Computed values

cubic CaTiO3 [Pm-3m]
functional: DFT (PBEsol)
shear modulus (Hill average): 111.1 GPa
Young's modulus (Hill average): 278.8 GPa
elastic constant C11: 367.1 GPa
elastic constant C12: 100.8 GPa
elastic constant C44: 98.39 GPa
measured: CaTiO3 (Pnma): shear modulus = 106 GPa (ultrasonic interferometry)

Ge₂NbTi [Amm2, #38]
functional: DFT (PBEsol)
longest distance from Ti to its first shell of neighbours: 3.058 Å

SnSi7C8 [Pm], +4.5% shear strain between [010] and [100]
functional: GFN1-xTB (tight binding)
hole mass (harmonic mean over directions): 1.128 m_e
energy relative to the unstrained cell: 9.125 meV/atom
shear stress: 5.648 GPa

PdSeO₃ (palladium selenite), nanosheet, +1.5% in-plane biaxial strain
functional: DFT (LDA)
remark: doubtful: it includes the strain energy of another functional's geometry
energy relative to the unstrained cell: 2.605 meV/atom

AuNiSeTe [R3m, #160], at a pressure of 12 GPa
functional: AM05
remark: doubtful: the average over energy may be far from the value at the Fermi level itself, and can even change the other way
density of states within about 0.2 eV of the Fermi level: 0.540 states/eV per atom

MoReSe4 [P-6m2]
functional: PBE+D3(BJ)
volume: 19.4 Å³ per atom

LaTe₃ (lanthanum tritelluride), nanosheet, +0.5% in-plane biaxial strain
functional: DFT (PBE)
work function: 5.14 eV

Mn₃O₈V [R-3m, #166], uniaxial [11-20] strain of +0.75%
functional: DFT (LDA)
remark: doubtful: the average over energy may be far from the value at the Fermi level itself, and can even change the other way
spin polarisation near the Fermi level: 6.81 %

FeInNP [Pmm2, #25], +1.5% equibiaxial strain in (001)
functional: PET-OMAD-S (machine-learned potential)
volume: 15.3 Å³ per atom

ClO₃Rb [P2₁/m, #11], keeping the KO₃Cl lattice
functional: DFT (PBEsol)
mean distance to the nearest neighbour: 1.754 Å
mean distance from the Rb site to its 9 nearest neighbours: 2.922 Å

GaNi₁₂Sn₁₁Zr₂ [P-6m2, #187]
functional: DFT (PBE)
lattice constant a: 5.360 Å
lattice constant c: 17.08 Å

YScInN3 [I4mm], -1% biaxial strain in the (100) plane
functional: WC
remark: doubtful
mean electron effective mass: 0.27 electron masses

Li₇O₆Ta [R3, #146], uniaxial [0001] strain of +4.5%
functional: AM05
mean electron effective mass: 2.20 electron masses

MgPb [P4/mmm, #123], +2.4% equibiaxial strain in (001)
functional: SevenNet-0 (machine-learned potential)
remark: doubtful: it relaxed to a cell whose proportions differ from the given one's by over 8%; without LO-TO splitting
highest zone-center phonon frequency: 133 cm⁻¹

Li5AgCl6 [P-3m1], -4.5% uniaxial strain along [1-100]
functional: DFT (PBEsol)
lattice constant a: 3.506 Å
lattice constant c: 18.20 Å
density: 2.959 g/cm³
mean distance to the nearest neighbour: 2.492 Å
shortest distance from Cl to its first shell of neighbours: 2.470 Å
longest distance from Cl to its first shell of neighbours: 2.747 Å

AgLa₂PbSi₂ [Imm2, #44]
functional: DFT (PBEsol)
density: 7.351 g/cm³
mean distance to the nearest neighbour: 2.734 Å
lattice constant a: 4.351 Å
lattice constant b: 4.423 Å
lattice constant c: 15.24 Å
mean distance from the Ag site to its 3 nearest neighbours: 2.430 Å

HfMo₂V [P2/m, #10]
functional: DFT (PBE)
density of states within about 0.2 eV of the Fermi level: 1.147 states/eV per atom
mean Fermi velocity: 3.771 10⁵ m/s

Ti2Nb2MoC5 [R-3m]
functional: MACE-MPA-0 (machine-learned potential)
remark: without LO-TO splitting
highest zone-center phonon frequency: 682 cm⁻¹

WS₂ (tungsten disulfide), nanosheet, +1% uniaxial strain along the shortest lattice vector, other dimensions fixed
functional: GFN1-xTB (tight binding)
energy relative to the unstrained cell: 1.052 meV/atom
uniaxial stress, positive in tension: 1.119 N/m

HfO₆Pb₂Sn [P4/mmm, #123]
functional: DFT (PBE)
density: 9.450 g/cm³
mean distance to the nearest neighbour: 2.237 Å
lattice constant a: 5.840 Å
lattice constant c: 4.161 Å
mean distance from the Hf site to its 6 nearest neighbours: 2.074 Å

wurtzite aluminum phosphide [P6₃mc, #186]
functional: DFT (PBEsol)
density: 2.343 g/cm³
mean distance to the nearest neighbour: 2.369 Å
lattice constant a: 3.866 Å
lattice constant c: 6.347 Å
mean distance from the P site to its 4 nearest neighbours: 2.371 Å
measured: AlP (cubic, F-43m): density = 2.4 g/cm³ (300 K)

tetragonal bismuth oxyiodide, (001) in-plane biaxial strain of +1.6%, no out-of-plane cell relaxation
functional: HSE06@PBE
calculated band gap: 2.19 eV
measured: unstrained BiOI (PbFCl type, P4/nmm): band gap = 1.8 eV (approximate)

Ga₃NP₂ [Cc, #9], uniaxial [100] strain of +2%
functional: DFT (PBEsol)
mean electron effective mass: 0.11 electron masses

Pb₂Sn₂Ti₂Zr [Fmmm, #69]
functional: LAK
remark: doubtful: it includes the strain energy of another functional's geometry
formation energy: 0.18 eV per atom